Simulation summary

Calculations on the (11-20) surface of TiNiSi4 (R-3m) (3.7 Å film) with RPBE (remark: doubtful: it includes the strain energy of another functional's geometry) yield a surface energy γ of 1.35 J m-2.

With PET-OMat-S (machine-learned potential), we obtain for Pt substituting for Ni (site 2 of 2) in CoNi3Si8 (C2/m) (1 in 9) a substitutional energy of -0.05 eV.

With SevenNet-l3i5 (machine-learned potential), we obtain for TaNbC2 (C2/m) a bulk elastic modulus of 311 GPa.

Calculations on a neutral Pd-site vacancy (VPd) in PdSeS (Pca2_1) (vs. pure elements, 24 atoms/cell) with rev-vdW-DF2 yield an energy of formation of 1.46 eV.

With r2SCAN, we obtain for a neutral Ti vacancy in FeTi (Pm-3m) (32-atom cell, Ti-rich) (remark: doubtful: it includes the strain energy of another functional's geometry) an energy of formation of 4.14 eV.

With PBEsol, we obtain for a neutral F-site vacancy (VF) (site 2 of 3) in Na4LiF5 (R-3m) (vs. pure elements, 30 atoms/cell) an energy of formation of 6.50 eV.

With r2SCAN, we obtain for Li2Pd4BiAsO8 (P4mm) (remark: doubtful: it includes the strain energy of another functional's geometry) an enthalpy of mixing ΔH_mix from the P4/nmm end members LiPd2BiO4 and LiPd2AsO4 of -1.033 meV atom⁻¹.

With PBEsol, we obtain for the (100) FePtPd2Ni2 surface (C2) (4.3 Å slab) a vacuum work function of 5.20 eV.

Calculations on the (100) SrAg2Si2 surface (I4/mmm) (6.5 Å slab) with LDA yield a vacuum work function of 4.11 eV.

Calculations on the (10-10) NbRu3Al2 surface (P-3m1) (7.5 Å slab) with PBE yield a calculated band-gap energy of 0.00 eV.

Calculations on a (311)-oriented surface of Rh (rhodium) (17.1 Å slab) with PW91 (remark: doubtful: it includes the strain energy of another functional's geometry) yield a surface energy γ of 2.42 J m-2.

Calculations on a (0001) film of W2Mo5 (~13 Å thick ({111} of the parent cubic lattice), outermost Mo replaced by Nb) with PBEsol yield a DOS near E_F (about ±0.2 eV) of 0.861 states/eV per atom.

With PBE, we obtain for neutral antisite As on the Sb sublattice (AsSb) in In2AlAs2Sb (Imm2) (30-atom supercell) an average outward displacement of the defect's nearest neighbors of -0.141 angstrom and a displacement d_max of the most displaced host atom of 0.148 angstrom.

Measurements on Cu3TaS4 (P-43m) find a band gap of 2.83 eV (powder, optical spectroscopy). Calculations on sulvanite-type copper tantalum sulfide with PBE0 yield a calculated band-gap energy of 3.81 eV.

With PBE, we obtain for a neutral O-site vacancy (VO) (next to 1 Si) in Sn2GeSiO8 (Cmmm) (vs. pure elements, 24 atoms/cell) an energy of formation of 3.38 eV.

Calculations on Hf incorporated on the Sc sublattice (HfSc) in ScAg2 (I4/mmm) (Hf doping level: 11.1%) with PBE yield a DOS near E_F (about ±0.4 eV) of 0.431 states/eV per atom.